C10H4F2O2Se in Pnma by r2SCAN+D3(BJ) → bulk modulus 12 GPa
Fe4CoPd2Ni in I4/mmm by hybrid DFT (HSE06) → computed band gap 0.00 eV
C4H11NO2Te in Pmn21 by M11 → computed band gap 9.00 eV
cassiterite (tin dioxide), +1.5% (100) biaxial strain by hybrid DFT (HSE06) → volume 12.1 Å³ per atom; vs experiment: unstrained SnO2 (P42/mnm): volume 11.97 Å³/atom (diffraction)
N₂WZn in P6₃mc, at 5 GPa by DFT (r2SCAN) → volume 10.4 Å³ per atom
Mn₅Pt in Cmmm by DFT-PBEsol → volume 11.7 Å³ per atom
Ba₄BiOP in I4mm by hybrid DFT (HSE06) → electron effective mass 0.26 electron masses
AsPSr₂Zn in Cmc2₁ by DFT (r2SCAN) → volume 26.3 Å³ per atom
GaIn₂Mg₃Sr₃ in P-62m, at the lattice parameters of Ca₃Mg₃In₂Ga by DFT (r2SCAN) → mean distance to the nearest neighbour 3.039 Å, mean distance from the Sr site to its 11 nearest neighbours 3.412 Å
NV₄ in Pm-3m by DFT (LDA) → density of states within about 0.2 eV of the Fermi level 1.211 states/eV per atom, elastic constant C11 323.7 GPa, elastic constant C12 227.8 GPa, elastic constant C44 -13.70 GPa
Mn₄NbTi₃ in Fmmm by SevenNet-0 (machine-learned potential) → formation energy -0.30 eV per atom
Hf5As4 in I4/m by PET-OMAD-S (machine-learned potential) → shear modulus (Hill average) 34.48 GPa, Young's modulus (Hill average) 90.72 GPa, elastic constant C11 110.7 GPa, elastic constant C12 75.50 GPa, elastic constant C13 56.00 GPa, elastic constant C33 142.1 GPa
NiMo8 in I4/mmm by PET-OMat-S (machine-learned potential) → bulk modulus 233 GPa
Hg₅STe₅Zn in P3m1 by Stillinger-Weber (force field) → bulk modulus 48 GPa
Pt₆Ta₇ in R-3m, -0.5% [11-20] uniaxial strain by MACE-MPA-0 (machine-learned potential) → energy relative to the unstrained cell 0.356 meV/atom, uniaxial stress, positive in tension -1.407 GPa
Cd₂Pb₂SSe₃ in P3m1 by vdW-DF-C09 → formation energy -0.45 eV per atom